First-principles data

SbI3F8 [P-1] | PBE+D3(BJ) (remark: doubtful) | orientationally averaged effective hole mass (harmonic average) 3.708 m0
SnMgTiTe4, neutral vacancy on the titanium sublattice in a sheet, vs. pure elements, 28 atoms/cell | SevenNet-0 (machine-learned potential) | E_f 1.5 eV
ZnTe, (10-10)-oriented film, ca. 11 Å thick, outermost tellurium exchanged for selenium | HSE06@PBE | VBM depth below vacuum 5.9 eV
K2NiF4-type Sr2VO4 | r2SCAN | computed energy gap 0.0 eV; vs experiment: Sr2VO4 (I4/mmm): band gap 0.2 eV (film, optical conductivity)
GaAl4Sb5 [Cm], neutral Al vacancy (site 1 of 4), 30-atom cell, from the pure elements | MACE-MPA-0 (machine-learned potential) | E_f 1.6 eV
ordered Ge0.9Si0.1 [#119], phosphorus incorporated on the germanium sublattice (site 2 of 5), substituted fraction x = 1/27 | GFN1-xTB (tight binding) | computed highest occupied to lowest unoccupied eigenvalue gap 0.000 eV
ε-Ag3Sn(100) surface, slab thickness = 9.6 Å | PBEsol | work function 4.5 eV
ordered NiGe0.25Si0.75 [#146] | rSCAN | DOS within ~0.4 eV of EF 0.352 states/eV per atom
Sc3Ga2N5 [C2/m], (100) surface, 13.5 Å film | PBEsol | VBM depth below vacuum 4.3 eV
Hf4Al2CN [#164] | PET-OMat-S (machine-learned potential) (remark: without LO-TO splitting) | highest phonon wavenumber at q = 0 (without LO–TO splitting) 612 cm-1
LuYIr6B3C [#187] | SevenNet-l3i5 (machine-learned potential) (remark: doubtful: the cell and its end members may not have kept one structure) | E_mix (ref. LuYIr6B4 and LuYIr6C4, both P6/mmm) 3.263 meV atom⁻¹
SnBeS2 [#8], two-dimensional structure, thickness of 3 layers | LDA (remark: doubtful) | electron affinity χ 4.9 eV
ordered Ta0.5Nb0.5Ga3 [#67] | MACE-MPA-0 (machine-learned potential) | E_f -0.2 eV/atom
Ge2CO2 [#119], two-dimensional structure, thickness of 3 layers | PBEsol+D3(BJ) | VBM depth below vacuum 7.4 eV
FeTi2S2Se2 [#12] | PBEsol | computed energy gap 0.0 eV
AlGa2N3 [#36] | HSEsol | computed maximum bandgap in the neighbourhood of the Fermi energy 3.998 eV | computed highest occupied to lowest unoccupied eigenvalue gap 3.998 eV; vs experiment: AlGa2N3 (alloy, P63mc): band gap 4.09 eV (film, photoluminescence peak)